We ran DFT (r2SCAN) on the (1 0 0) facet of molybdenum boride (Mo3B2) in P4/mbm (thickness t = 6.0 Å) (remark: doubtful: it includes the strain energy of another functional's geometry) and found that its E_surf is 3.23 J/m^2.
We ran DFT (PBEsol) on a nanosheet of Al6Te2SSe3 (remark: doubtful) and found that its ionization potential is 5.68 eV.
When TaSiC2 in P3m1 is calculated with DFT (PBE), the stiffness matrix element C13 is 109.6 GPa, the stiffness matrix element C33 is 379.2 GPa, the stiffness matrix element C44 is 70.98 GPa, the Poisson's ratio ν_H in the Hill approximation is 0.281, the polycrystalline P-wave velocity is 6.536 km s⁻¹ and the v_t (polycrystal) is 3.605 km s⁻¹.
When the (11-20) CuPt-type GaInAs2 surface (thickness t = 4.2 Å) is calculated with r2SCAN+D3(BJ), the ionization potential is 5.45 eV.
When the (0 0 1) Co surface in Fm-3m (thickness t = 14.1 Å) is calculated with DFT (PBEsol), the magnetization M is 1.70 μB per atom.
When FeTeS in Pmn21 is calculated with DFT (PBEsol), the E_form is -0.42 eV per atom.
We ran DFT (r2SCAN) on rock-salt CaSe and found that its Poisson's ratio ν_H in the Hill approximation is 0.218, its polycrystalline P-wave velocity is 5.160 km s⁻¹, its v_t (polycrystal) is 3.097 km s⁻¹ and its Debye temperature (elastic) is 343.2 K.
Experimentally, bulk RuTe2 (Pa-3) has a band gap of 0.39 eV (single crystal, optical absorption). We ran DFT (PBEsol) on the (001) surface of RuTe2 in Pa-3 (12.8 Å film) and found that its calculated band gap E_g is 0.23 eV.
We ran PBEsol+D3 on Al3AsPSb in C222_1 (remark: doubtful) and found that its CBM effective mass is 0.34 m_e.
Experimentally, VO2 (P42/mnm) has a formation enthalpy of -713 kJ/mol (tetragonal). We ran DFT (PBEsol) on rutile VO2 in P42/mnm and found that its E_form is -2.46 eV per atom.
When the neutral B self-interstitial in manganese boride (MnB2) in P6/mmm (periodic cell with 24 atoms) is calculated with DFT (LDA), the DOS within ~0.4 eV of E_F is 0.422 states/eV per atom, the degree of spin polarisation around E_F is 0.54 %, the total spin moment per cell is 1.091 Bohr magnetons and the largest local magnetic moment (spin contribution) is 1.939 Bohr magnetons.
When NiPdGeSi in Pm is calculated with DFT (PBEsol), the mean nearest-neighbour (NN) distance of nickel for a coordination number of 10 is 2.598 Å and the mean nearest-neighbour (NN) distance of palladium for a coordination number of 10 is 2.611 Å.
When a neutral missing S atom in Hf2SSeTe2 in P3m1 (24-atom supercell, referenced to the pure elements) is calculated with PBE+D3(BJ), the E_f is 4.53 eV.
We ran DFT (PBE) on a neutral missing W atom in tungsten boride (WB4) in Immm (+1.5% biaxial (001) strain, 40-atom supercell, W-rich conditions) (remark: doubtful: it includes the strain energy of another functional's geometry) and found that its E_f is 4.33 eV.
We ran DFT (PBEsol) on the (11-20) Si2GeSn surface in R3m (10.2 Å slab, dangling bonds saturated with H) and found that its centre-to-centre vertical distance between the film's highest and lowest atoms other than hydrogen is 8.502 Å and its smallest separation between two non-hydrogen atoms is 2.365 Å.
When magnesium zinc telluride (MgZnTe2) in R3m is calculated with revPBE, the cell volume per atom is 32.9 Å³/atom.
When substitutional C on the N site in a sheet of BN (sublattice concentration 1/16) is calculated with DFT (r2SCAN), the substitution energy E_sub is 4.26 eV.
When the (11-20) surface of Ag3In in P-6m2 (6.1 Å film) is calculated with DFT (PBE), the work function φ is 4.14 eV.
We ran DFT (LDA) on the (0 0 1) FeB-type TiSi surface (thickness t = 4.9 Å) and found that its DOS within ~0.2 eV of E_F is 1.179 states/eV per atom.
When a nanosheet of molybdenum rhenium sulfide (MoReS4) in Pm (1 monolayer) is calculated with rev-vdW-DF2, the DOS within ~0.2 eV of E_F is 0.523 states/eV per atom.
When hafnium zirconium nitride (HfZr5N6) in C2/m is calculated with DFT (PBEsol), the cell length a is 16.70 Å, the lattice constant b is 3.212 Å, the unit-cell edge length c is 5.564 Å and the cell angle beta (conventional cell) is 109.4 degrees.
When intermetallic Ti2GaAl in Pmmm is calculated with DFT (PBE), the E_form is -0.44 eV per atom.
We ran revPBE on scheelite-type YVO4 in I4_1/a (remark: doubtful: it includes the strain energy of another functional's geometry) and found that its E_form is -2.92 eV per atom.
When BaCaPb2Ti4O12 in Amm2 is calculated with PBE+U (remark: doubtful: it includes the strain energy of another functional's geometry), the enthalpy of mixing ΔH_mix from the Pmm2 end members BaPbTi2O6 and CaPbTi2O6 is -0.430 meV per atom.